Cd4 Hg4 Se1 Te7 (space group P3m1), (10$\bar{1}$0) in-plane biaxial strain of +0.8% by DFT-PBEsol -> E$_{strain}$ 0.649 meV atom⁻¹, mean in-plane stress σ$_{∥}$ (positive = tensile) 0.456 GPa
Au-Zn-Al compound AuZnAl (space group F$\bar{4}$3m) by DFT-PBE -> bulk elastic modulus 92 GPa
C1 Si1 (space group R$\bar{3}$m) by DFT-PBE -> atomic volume 11.1 Å³ per atom [lab value: C1 Si1 (R3m): volume 10.35 Å³/atom (diffraction)]
orthorhombic Ti$_{3}$Sn, -1% uniaxial strain parallel to [010] by DFT-PBEsol -> atomic volume 17.2 Å³ per atom